r2SCAN0 run on K3NbO4 (space group Imm2), on the lattice of Tl3NbO4 finished: calculated smallest valence-to-conduction band gap at the same k-point = 5.319 eV
optPBE-vdW run on Pd3Cd (space group R-3m) finished: average volume per atom = 17 Å^3/atom
MS0 run on Pt2Cu2Al (space group I4/mmm), on the lattice of Co2Cu2Al finished: density of electronic states g(E) within roughly 0.2 eV on either side of the Fermi level = 0.217 states/eV per atom
PET-OMat-S (machine-learned potential) run on ilmenite-type magnesium metagermanate (space group R-3), -0.5% uniaxial strain along [0001] finished: ΔE vs. the undeformed cell = 0.182 meV/atom, uniaxial stress (tension positive) = -1.174 GPa
PET-OMat-S (machine-learned potential) run on CaIn2PbI3Br3 (space group P1) finished: average volume per atom = 42 Å^3/atom
PBEsol run on YTiPO (space group P4/nmm) finished: C33 = 143.2 GPa, C44 = 37.77 GPa, ν_VRH = 0.294, longitudinal wave velocity of the polycrystalline aggregate = 5.859 km/s, transverse sound velocity vt of the polycrystalline aggregate = 3.162 km/s, θD from elastic constants = 415.5 K
HSE06 run on HfNiP (space group P-6m2) finished: average volume per atom = 14 Å^3/atom
EAM (force field) run on CuAg (space group Pmmn) finished: compression modulus = 111 GPa
PBEsol+D3(BJ) run on CsKNa2Te2 (space group P-3m1) finished: calculated VBM–CBM gap = 2.1 eV
HSE06 run on V5Pb (space group Cmmm) finished: frequency of the lowest Γ-point optical mode (negative values denote imaginary frequencies) = 125.8 1/cm
PBEsol run on MgHgZn3Se5 (space group R3m) finished: E_form = -0.7 eV atom⁻¹
PBEsol run on stannite copper zinc germanium selenide (remark: doubtful) finished: isotropic average of the lattice thermal conductivity tensor at 300 K = 7.690 W/(m K), 300 K lattice thermal conductivity (LTC) transverse to the c axis = 7.891 W/(m K), phonon thermal conductivity along the c-axis at 300 K = 7.289 W/(m K), Tr(κL)/3 at 300 K with zero isotopic mass variance = 7.819 W/(m K); vs experiment: Cu2ZnGeSe4 (phase not stated): thermal conductivity 3.21 W/(m K) (300 K)
HSE06 run on RbTlS (space group R3m) finished: calculated smallest valence-to-conduction band gap at the same k-point = 2.238 eV
revPBE0 run on silicon diselenide (space group Ibam), at 2 GPa finished: calculated VBM–CBM gap = 3.2 eV; vs experiment: SiSe2 (phase not stated) at ambient pressure: band gap 2.4 eV
rev-vdW-DF2 run on L10 PtMn, -0.8% uniaxial strain along [001] (remark: doubtful: the run may have ended in a false, metastable or unconverged electronic or spin state) finished: density of electronic states g(E) within roughly 0.4 eV on either side of the Fermi level = 0.564 states/eV per atom, maximum spin magnetic moment on a single atom = 3.605 μB; vs experiment: unstrained PtMn (tetragonal, P4/mmm): ordered moment 4.3 μB (for Mn, 290 K)
r2SCAN run on Ti2S (space group P6_3/mmc) finished: E_form = -1.1 eV atom⁻¹
HSE06+D3(BJ) run on Pt3SSe2Te3 (space group P3m1), +1% uniaxial strain along [1-100] finished: density of electronic states g(E) within roughly 0.2 eV on either side of the Fermi level = 0.241 states/eV per atom, ΔE vs. the undeformed cell = 0.986 meV/atom, uniaxial stress (tension positive) = 1.511 GPa
DD-RSH-CAM run on RbNaTeCl6 (space group P312), -1.2% uniaxial strain along [1-100] finished: calculated VBM–CBM gap = 5.5 eV
r2SCAN+rVV10 run on Mg3Pb2HgS6 (space group P3m1) finished: electron effective mass m* = 0.77 m0
r2SCAN run on L10 MnNi finished: average volume per atom = 12 Å^3/atom; vs experiment: volume 11.89 Å³/atom (diffraction)
r2SCAN run on ScZn2Al (space group P4/mmm), on the lattice of ScZn2Ga finished: mean nearest-neighbor separation = 2.830 Å, mean bond length between the Al site and its 12 nearest neighbours = 2.854 Å
LDA run on YTi2Ge2 (space group I4/mmm) finished: density of electronic states g(E) within roughly 0.2 eV on either side of the Fermi level = 1.028 states/eV per atom
HISS run on Sc4Sb2AsTe (space group Cmmm), on the lattice of Sc4Bi2AsTe (remark: without LO-TO splitting) finished: maximum zone-center phonon frequency (no LO-TO splitting) = 257 1/cm
HSE06 run on InAl3AsSb3 (space group R3m) finished: transverse sound velocity vt of the polycrystalline aggregate = 2.626 km/s, θD from elastic constants = 282.9 K
MS2 run on Cu2SiSe3 (space group Cmc2_1) finished: calculated VBM–CBM gap = 0.9 eV
WC run on SrMgPtGe2 (space group I-4m2) finished: density of electronic states g(E) within roughly 0.2 eV on either side of the Fermi level = 0.336 states/eV per atom
r2SCAN run on BaCo2Si2 (space group I4/mmm) finished: C33 = 87.51 GPa, C44 = 57.55 GPa, isotropically averaged Drude plasma energy = 3.007 eV, intraband plasma frequency ωp (E ∥ ab) = 2.692 eV, Drude plasma frequency for light polarized along c = 3.554 eV, ρ0λ averaged over transport directions = 26.39 10⁻¹⁶ Ω m²
PET-OMat-S+D3(BJ) (machine-learned potential) run on Mg3HgSe2Te2 (space group R3m) finished: shear modulus (VRH average) = 13.30 GPa, Hill-averaged Young's modulus = 36.07 GPa, C11 = 62.60 GPa, C12 = 31.72 GPa, C13 = 30.23 GPa, C33 = 65.59 GPa
r2SCAN0+SOC run on CsRbH2I4 (space group I422) finished: average volume per atom = 40 Å^3/atom
HSE06 run on strontium thioaluminate (space group I422), -1.6% biaxial strain in the (110) plane finished: calculated VBM–CBM gap = 4.9 eV
r2SCAN run on cadmium diarsenide (space group I4_122), -4.5% biaxial strain in the (110) plane (remark: without LO-TO splitting) finished: maximum zone-center phonon frequency (no LO-TO splitting) = 268 1/cm
HSEsol+SOC run on Zn4In3HgAl4 (space group I4mm) (remark: doubtful) finished: density of electronic states g(E) within roughly 0.4 eV on either side of the Fermi level = 0.279 states/eV per atom